Calculated properties

## Nb3TaSe8 (P2/m)
GFN1-xTB (tight binding) results
mean atomic volume: 18.5 A^3/atom

## RuMo (R-3m)
PBE results
lattice parameter along the a axis: 2.758 Å
cell parameter along the c axis: 13.51 Å
mass density: 11.03 g/cm³
mean NN distance: 2.758 Å

## TiMoTe4 (P4/mmm), under biaxial strain of -0.75% in the (001) plane
PBEsol results
net spin moment: 0.38 Bohr magnetons per atom

## Ti2HfBa3O9 (Cmmm), ε_[100] = +1%, uniaxial
PBE results
computed E_g: 1.97 eV

## rhombohedral bismuth (R-3m), under biaxial strain of -0.5% in the (0001) plane
r2SCAN results
lowest zone-center optical phonon frequency (negative if imaginary): 90.34 cm-1

## Al4SeS3 (P3m1), using the Ga4SeS3 cell parameters
PBE+D3(BJ) results
mean NN distance: 2.356 Å
average Al-site bond length (4 nearest neighbors): 2.406 Å

## SnSi7C8 (P3m1)
PET-OMat-S (machine-learned potential) results
formation enthalpy: -0.05 eV/atom

## boron nitride (BN) (P-6m2), under biaxial strain of +3% in the (0001) plane
GFN1-xTB (tight binding) results
mean atomic volume: 9.7 A^3/atom
expt.: unstrained BN (F-43m): volume = 5.91 Å³/atom (diffraction)

## MgGeO3 (Cm), +4.5% shear strain between [010] and [100]
LDA results
computed E_g: 0.00 eV
expt.: unstrained MgGeO3 (Pbca): optical gap = 5.68 eV (polycrystal, 295 K, diffuse reflectance)

## hexagonal zinc telluride (P63mc)
PBE+D3 results
computed direct band gap: 1.308 eV
expt.: ZnTe (P63mc): band gap = 2.3 eV (nanostructure, micro-photoluminescence of single nanowires at room temperature)

## 4H-germanium (P63/mmc), under biaxial strain of +1% in the (0001) plane
r2SCAN results
mean atomic volume: 23.3 A^3/atom
expt.: unstrained Ge (Fd-3m): volume = 22.64 Å³/atom (298 K, diffraction)

## In3P2As (Pmm2)
PBEsol results
mean atomic volume: 26.3 A^3/atom

## NiMo (R-3m)
PBEsol results
formation enthalpy: 0.20 eV/atom

## indium antimonide (InSb) (Pmmn), under biaxial strain of +0.5% in the (100) plane
PBE results
computed E_g: 0.00 eV
expt.: unstrained InSb (sphalerite, F-43m): band gap = 0.18 eV (at Γ)

## manganese disulfide (MnS2) (Pa-3), ε_[111] = -2.25%, uniaxial
PBEsol results
mean atomic volume: 13.3 A^3/atom

## PbIr (Pm-3m)
r2SCAN results
formation enthalpy: 0.61 eV/atom

## rock-salt MgSe (Fm-3m)
PW91 results
mean atomic volume: 20.8 A^3/atom

## BiPb2NbO6 (Amm2)
MACE-MPA-0 (machine-learned potential) results
lowest zone-center optical phonon frequency (negative if imaginary): 46.76 cm-1

## LaSb2FeO6 (R3)
PBE results
largest local magnetic moment (spin contribution): 4.111 μB

## Mo4Se7S, two-dimensional crystal
PW91 results
conduction-band effective mass: 0.66 m_e

## V2Nb3TaN6 (P3m1)
r2SCAN results
DOS near E_F (about ±0.4 eV): 0.143 states/eV per atom

## MoNbB4 (Pmmm)
r2SCAN results
remark: doubtful: it includes the strain energy of another functional's geometry
formation enthalpy: -0.51 eV/atom

## PbLiN (P42/mmc), pressurized to 1.5 GPa
PBE results
mean atomic volume: 16.9 A^3/atom

## cubic strontium fluoride
PBEsol results
computed E_g: 6.89 eV

## NiMgRbF6 (Imma)
PBE+U results
lattice parameter along the a axis: 7.202 Å
cell length b: 7.372 Å
cell parameter along the c axis: 10.23 Å

## BiHg2 (Fd-3m)
PET-OMat-S (machine-learned potential) results
mean atomic volume: 27.2 A^3/atom

## GeSi7 (Cm), at 0.5 GPa
Tersoff (force field) results
remark: without LO-TO splitting
top zone-centre optical mode: 534 cm-1

## TaPF (P3m1)
PBE+rVV10L results
DOS near E_F (about ±0.2 eV): 0.631 states/eV per atom
mean magnitude of the group velocity on the Fermi surface: 3.841 10⁵ m/s

## AlGaInAs3 (P3m1)
AM05 results
remark: without LO-TO splitting
top zone-centre optical mode: 363 cm-1

## NiIrGe2 (Pmn21)
PBE results
DOS near E_F (about ±0.2 eV): 0.211 states/eV per atom

## Ti2RuCu (P4/mmm)
PBEsol results
mass density: 7.690 g/cm³
mean NN distance: 2.631 Å
lattice parameter along the a axis: 3.055 Å
cell parameter along the c axis: 6.025 Å
average Ru-site bond length (8 nearest neighbors): 2.630 Å

## wurtzite aluminum phosphide (P63mc)
LAK results
C33: 192.4 GPa
C44: 45.72 GPa